DFT results

| Formula | Space group | System | Functional | Remark | Result | measured |
|---|---|---|---|---|---|---|
| Ru$_{2}$WNbTa$_{2}$ | Cmmm, no. 65 | at 5 GPa | r2SCAN meta-GGA | - | electronic density of states near the Fermi level (within about 0.2 eV) 0.627 states/eV per atom | - |
| AlCdAuTe$_{3}$ | Cm, no. 8 | - | MACE-MPA-0 (machine-learned potential) | - | heat of formation -0.36 eV per atom | - |
| fluorine | R$\bar{3}$m, no. 166 | at 6 GPa | BLYP+D3 | doubtful: the pseudopotential, basis or grid may have caused an error | min. optical phonon freq. at Γ (imag. as negative) -58.33 cm⁻¹ | - |
| trigonal barium disilicide | - | -1.2% [0001] uniaxial strain | HSE06 hybrid DFT | - | electronic density of states near the Fermi level (within about 0.2 eV) 0.213 states/eV per atom; mean magnitude of the group velocity on the Fermi surface 6.102 10⁵ m/s; strain-induced change in total energy 0.936 meV/atom; tension-positive uniaxial stress -0.963 GPa | - |
| Zn$_{2}$Ag$_{3}$Ta | P4/mmm, no. 123 | - | r2SCAN+SOC | - | electronic density of states near the Fermi level (within about 0.2 eV) 0.383 states/eV per atom | - |
| cobalt digermanide | I4/mcm, no. 140 | - | MACE-MPA-0 (machine-learned potential) | - | average volume per atom 14.3 Å3/atom | - |
| MgLiN$_{3}$O$_{6}$ | R3m, no. 160 | - | PBE0 | - | theoretical bandgap energy 4.99 eV | - |
| TaVCSe2 | P3m1 | - | HSE06+D3(BJ) | - | elastic tensor component C$_{33}$ 124.8 GPa; elastic tensor component C$_{44}$ 47.77 GPa; Voigt-Reuss-Hill Poisson ratio ν$_{VRH}$ 0.184 | - |
| CaZn2O3 | P31m | - | SOGGA | - | heat of formation -1.85 eV per atom | - |
| AlCu$_{2}$Rh | P4/mmm, no. 123 | - | MACE-MPA-0 (machine-learned potential) | - | min. optical phonon freq. at Γ (imag. as negative) 143.3 cm⁻¹ | - |
| Zn$_{3}$CdMg$_{2}$Se$_{6}$ | P3m1, no. 156 | - | r2SCAN meta-GGA | - | low-frequency dielectric constant 8.6 | - |
| V2TaCrNb2C6 | C2 | - | DFT-LDA | not the ground state; doubtful: it includes the strain energy of another functional's geometry | ΔH$_{mix}$ relative to VTaNbC$_{3}$ (Imm2) and VCrNbC$_{3}$ (Imm2) 8.012 meV/atom | - |
| LiAlSe2 | I-42d | on the lattice of LiAlS2 | HSE06 hybrid DFT | - | theoretical min. direct gap 3.467 eV | unstrained LiAlSe2 (Pna21): band gap = 3.6 eV (powder, optical band gap) |
| Ga$_{2}$AlInTeSe$_{3}$ | Cm, no. 8 | - | rVV10 | doubtful: the gap is so narrow that the bands may be inverted | hole conductivity effective mass (directional harmonic mean) 0.190 m_0 | - |
| Mo$_{2}$HfSiC$_{4}$ | P3m1, no. 156 | - | optB86b-vdW | - | heat of formation 0.08 eV per atom | - |
| Hg$_{2}$Mg$_{3}$SSe$_{4}$ | R3m, no. 160 | - | r2SCAN meta-GGA | without LO-TO splitting | highest Γ-point phonon frequency 358 cm⁻¹ | - |